First-principles data

rhombohedral Ti$_2$CrN (R$\bar{3}$m, #166)
functional: r2SCAN-L
computed E$_{gap}$: 0.00 eV

triclinic AlClIBr (P1, #1)
functional: r2SCAN+D4
computed E$_{gap}$: 3.70 eV

rhombohedral ordered Cs$_{0.5}$K$_{0.5}$Br (R$\bar{3}$m, #166), pressurized to 2 GPa
functional: HSE12
min. optical phonon freq. at Γ (imag. as negative): 71.92 cm⁻¹

monoclinic Ba$_3$Sr$_3$Te$_2$Se$_4$ (C2, #5)
functional: r2SCAN meta-GGA
mean distance between the tellurium site and the 6 closest atoms: 3.375 Å

tetragonal ordered LaRuGe$_{0.5}$Si$_{0.5}$ (P4mm, #99)
functional: r2SCAN+SOC
V/N: 21.9 Å³ per atom

TiRuO3 (R-3)
functional: HSE06 hybrid DFT
computed lowest direct bandgap: 1.913 eV
m$_h$* (harmonic average over directions): 2.135 m_e
Hill shear modulus: 87.38 GPa
VRH-averaged elastic modulus E: 233.4 GPa
single-crystal elastic constant C11: 375.4 GPa
single-crystal elastic constant C12: 203.6 GPa

tetragonal Al$_4$N$_2$PAs (I$\bar{4}$, #82)
functional: PBE0
computed lowest direct bandgap: 2.987 eV

tetragonal ordered RhNiAs$_{0.5}$P$_{0.5}$ (P4mm, #99)
functional: DFT (PBEsol)
single-crystal elastic constant C33: 412.9 GPa
single-crystal elastic constant C44: 83.40 GPa
Drude ħω_p (rms average over x, y and z): 3.253 eV
free-carrier plasma energy in the ab plane: 3.434 eV
bare c-axis plasma frequency ω$_p$,c: 2.859 eV
ρ$_{0λ}$ averaged over transport directions: 29.53 10⁻¹⁶ Ω m²

tetragonal AuCd$_2$GaTe$_4$ (I$\bar{4}$2m, #121)
functional: DFT (PBEsol)
Hill shear modulus: 16.59 GPa
VRH-averaged elastic modulus E: 44.55 GPa
single-crystal elastic constant C11: 61.02 GPa
single-crystal elastic constant C12: 40.71 GPa
single-crystal elastic constant C13: 40.32 GPa
single-crystal elastic constant C33: 60.84 GPa

wurtzite BeO (P63mc)
functional: DFT (PBEsol)
transverse wave speed c$_T$ in a polycrystalline solid: 7.149 km s⁻¹
Debye temperature from elastic wave velocities: 1237 K
measured: transverse speed of sound = 7.411 km/s (wurtzite, 298 K, Hill average of single-crystal elastic constants, ultrasonic pulse), Debye temperature = 1173 K

AgAl2Te3I (Cm)
functional: HSE06 hybrid DFT
computed lowest direct bandgap: 2.086 eV

CuPt-type In$_{0.5}$Ga$_{0.5}$P, +1% isotropic strain within the (10$\bar{1}$0) plane
functional: r2SCAN meta-GGA
computed E$_{gap}$: 0.95 eV
measured: unstrained In0.5Ga0.5P (CuPt-ordered, R3m): band gap = 1.85 eV (298 K, ordered alloy, smallest gap observed)

tetragonal AgZr$_3$ (I4/mmm, #139), constrained to the MgZr$_3$ lattice
functional: HSE06 hybrid DFT
min. optical phonon freq. at Γ (imag. as negative): 69.00 cm⁻¹

Cs₂ThBr₆ (P-3m1)
functional: r2SCAN meta-GGA
remark: doubtful
m$_h$* (harmonic average over directions): 1.620 m_e

monoclinic ordered Ba$_{0.5}$Ca$_{0.5}$AgSn (C2, #5)
functional: BLYP
computed E$_{gap}$: 0.00 eV

cubic SrGeO$_3$ (Pm$\bar{3}$m, #221)
functional: GAM
DOS within ~0.2 eV of E$_F$: 0.130 states/eV per atom

tetragonal ordered Cs$_{0.25}$K$_{0.25}$Rb$_{0.5}$LiTe (I4mm, #107)
functional: PET-OMAD-S (machine-learned potential)
Hill shear modulus: 10.36 GPa
VRH-averaged elastic modulus E: 26.05 GPa
maximum phonon frequency at Γ (simulation cell): 314.6 cm⁻¹
E$_{mix}$ (ref. CsRbLi$_2$Te$_2$ and KRbLi$_2$Te$_2$, both P4mm): 1.882 meV/atom
ν$_{VRH}$: 0.257
polycrystalline P-wave velocity: 2.862 km s⁻¹

wurtzite BAs (P6$_3$mc, #186)
functional: GFN1-xTB (tight binding)
V/N: 13.1 Å³ per atom
measured: BAs (F-43m): volume = 13.63 Å³/atom (diffraction)

monoclinic SiC$_3$O$_8$ (C2, #5)
functional: DFT (PBEsol)
V/N: 8.7 Å³ per atom

tetragonal ordered Mg$_{0.6}$Zn$_{0.4}$Te (I$\bar{4}$m2, #119), under uniaxial strain of +2.25% in the [001] direction, other dimensions fixed
functional: DFT-LDA
computed lowest direct bandgap: 1.543 eV

monoclinic TaVSi$_2$ (P2/m, #10)
functional: LAK
remark: doubtful: it includes the strain energy of another functional's geometry
formation energy from the elements: -0.19 eV atom⁻¹

ε-Ti$_2$N (P4$_2$/mnm, #136), +1.5% strain applied along the [110] axis
functional: r2SCAN meta-GGA
DOS within ~0.2 eV of E$_F$: 0.462 states/eV per atom
E$_{strained}$ − E$_{unstrained}$: 3.245 meV/atom
uniaxial stress (+ tensile, − compressive): 5.471 GPa

tetragonal Co$_2$AlGe (P4/mmm, #123)
functional: HSE06 hybrid DFT
V/N: 11.6 Å³ per atom

cubic W$_6$MoSn (Pm$\bar{3}$, #200)
functional: PET-MAD-S 1.6 (machine-learned potential)
V/N: 16.5 Å³ per atom

hexagonal Zr$_6$CuSi$_2$ (P$\bar{6}$2m, #189)
functional: DFT (PBEsol)
single-crystal elastic constant C44: 65.51 GPa
ν$_{VRH}$: 0.309
polycrystalline P-wave velocity: 5.585 km s⁻¹
transverse wave speed c$_T$ in a polycrystalline solid: 2.938 km s⁻¹
Debye temperature from elastic wave velocities: 366.5 K

rhombohedral ordered In$_{0.8}$Ga$_{0.2}$P$_{0.6}$As$_{0.4}$ (R3m, #160), under uniaxial strain of +3% in the [11$\bar{2}$0] direction, other dimensions fixed
functional: DFT (PBEsol)
min. optical phonon freq. at Γ (imag. as negative): 33.74 cm⁻¹

tetragonal BaCoRhGe$_2$ (I$\bar{4}$m2, #119)
functional: r2SCAN meta-GGA
formation energy from the elements: -0.55 eV atom⁻¹

rhombohedral VFe$_4$AlSn$_2$ (R$\bar{3}$m, #166)
functional: HSE06 hybrid DFT
computed lowest direct bandgap: 1.368 eV

CsRbK2Au2Sb2 (Pm)
functional: HSE06 hybrid DFT
computed lowest direct bandgap: 1.637 eV

monoclinic MnFePt$_2$Ni$_8$ (C2/m, #12)
functional: PET-OMat-S (machine-learned potential)
transverse wave speed c$_T$ in a polycrystalline solid: 2.842 km s⁻¹
Debye temperature from elastic wave velocities: 410.2 K

rhombohedral KSr$_2$InBr$_6$ (R3, #146)
functional: DFT-LDA
computed lowest direct bandgap: 3.455 eV

rock-salt PbTe, +2.4% strain applied along the [111] axis
functional: r2SCAN meta-GGA
V/N: 35.2 Å³ per atom
measured: unstrained PbTe (Fm-3m): volume = 33.73 Å³/atom (diffraction)